Computed values

formula  symmetry  lab value  method  remark  volume [Å³/atom]
zincite (ZnO)  -  volume 11.90 Å³/atom (298 K, diffraction)  vdW-DF3-opt2  -  12.0
tetragonal Be$_{4}$B  P4/nmm, #129  volume 8.00 Å³/atom (diffraction)  revPBE  -  8.0
ThCr2Si2-type BaPd$_{2}$As$_{2}$  -  -  PBE+D3  -  20.7
cubic BaSrTi$_{2}$O$_{6}$  Fm$\bar{3}$m, #225  -  MS2  -  12.3
orthorhombic ThSi  Pnma, #62  volume 24.08 Å³/atom (diffraction)  vdW-DF2  -  26.6
monoclinic Sb$_{2}$O$_{5}$  C2/c, #15  volume 11.37 Å³/atom (diffraction)  BLYP  -  12.6
antifluorite Li$_{2}$Te  Fm$\bar{3}$m, #225  volume 22.93 Å³/atom (diffraction)  BLYP  -  24.1
orthorhombic CrB  -  volume 8.50 Å³/atom (diffraction)  B3LYP  -  8.5
hcp Zn  -  volume 15.21 Å³/atom (diffraction)  AM05  -  14.2
ICl  P21/c  volume 35.72 Å³/atom (diffraction)  revPBE  it relaxed far from the starting structure  72.6
SrB4O7  Pmn21  volume 8.37 Å³/atom (diffraction)  PET-MAD (a learned potential that was trained on r2SCAN), at its own relaxed structure and not DFT's  -  8.4
rhombohedral MnPSe$_{3}$  R$\bar{3}$, #148  -  PBE+D3  D3 may have made this false  22.1
RbOs2O6  Fd-3m  volume 14.37 Å³/atom (300 K, diffraction)  PBE+D3  -  14.6
B2 MgAg  Pm$\bar{3}$m, #221  volume 18.00 Å³/atom (diffraction)  HSE  -  18.4
half-Heusler YPtSb  -  volume 23.05 Å³/atom (diffraction)  GGA-PBEsol  -  23.2
Heusler Ni2TiGa  Fm-3m  volume 12.71 Å³/atom (diffraction)  PBE0  -  12.4
tetragonal CuAs$_{2}$O$_{4}$  P4$_{2}$/mbc, #135  volume 14.65 Å³/atom (diffraction)  HSEsol  -  14.6
Ba2SmInTe5  Cmc21  volume 35.76 Å³/atom (153 K, diffraction)  GGA-PBEsol  -  35.3
nine-layer rhombohedral BaRuO$_{3}$  -  volume 13.78 Å³/atom (diffraction)  r2SCAN+D3  -  13.7
AgGaTe2  I-42d  volume 29.51 Å³/atom (diffraction)  HSE  -  30.9
Mg2Si  Fm-3m  volume 21.22 Å³/atom (diffraction)  r²SCAN  -  21.2
hexagonal PbTaSe$_{2}$  P$\bar{6}$m2, #187  volume 23.96 Å³/atom (diffraction)  optB86b-vdW  -  24.3
tetragonal HoPO$_{4}$  I4$_{1}$/amd, #141  volume 11.86 Å³/atom (diffraction)  revTPSS  -  11.9
beta-Na2S2  P63/mmc  Na2S2 (R-3m): volume 26.23 Å³/atom (diffraction)  HSE  -  22.3
CuAl2-type FeGe$_{2}$  -  -  BEEF-vdW  -  14.7
cubic CeOs$_{4}$P$_{12}$  Im$\bar{3}$, #204  -  revPBE+D3  -  15.0
B2 ScRu  -  volume 16.43 Å³/atom (diffraction)  MACE-MPA-0 (a learned potential that was trained on PBE), at its own relaxed structure and not DFT's  -  16.6
AlB2-type ThSi$_{2}$  -  volume 19.35 Å³/atom (diffraction)  r2SCAN+D4  -  20.2
AlB2-type TaB$_{2}$  -  volume 8.90 Å³/atom (diffraction)  vdW-DF-cx  -  9.1
B11 TiAg  -  TiAg (P4/mmm): volume 17.17 Å³/atom (diffraction)  GGA-PBEsol  -  16.6
CsNbB2O6  Pmn21  volume 14.58 Å³/atom (diffraction)  HSE  -  14.9
cubic Li  Im$\bar{3}$m, #229  volume 21.61 Å³/atom (293 K, diffraction)  r2SCAN+rVV10  -  21.0